Computed values

Al2InBAs4 in Amm2, orthorhombic
functional: r²SCAN
atomic volume: 21.9 Å³/atom

In2BP2Sb in P3m1
functional: PBEsol+D3(BJ)
atomic volume: 22.1 Å³/atom

γ-Ge2SiN4
functional: PET-OMat-S (machine-learned potential)
atomic volume: 9.6 Å³/atom

V3Al in P4/mmm, -0.8% biaxial strain in the (100) plane
functional: MACE-MPA-0 (machine-learned potential)
atomic volume: 13.7 Å³/atom

Ni10SnMn in C2/m, monoclinic
functional: SOGGA
atomic volume: 11.1 Å³/atom

Sn4HgS5 in R-3m, rhombohedral
functional: LDA
atomic volume: 22.4 Å³/atom

CsNaCd2As2 in P-3m1
functional: r²SCAN
atomic volume: 28.2 Å³/atom

InAuTi in P6_3/mmc, hexagonal
functional: LDA
atomic volume: 17.6 Å³/atom

C3Si5 in R3m, rhombohedral
functional: r²SCAN
atomic volume: 12.1 Å³/atom

tetragonal LaVO4 in I41/amd
functional: SOGGA11-X
atomic volume: 15.3 Å³/atom
expt.: LaVO4 (P21/c): volume = 13.91 Å³/atom (diffraction)

GaAlPAs in R3m, -2% uniaxial strain along [0001]
functional: rSCAN
atomic volume: 21.4 Å³/atom

NiAlGe in F-43m, +0.8% uniaxial strain along [110]
functional: r²SCAN
atomic volume: 14.6 Å³/atom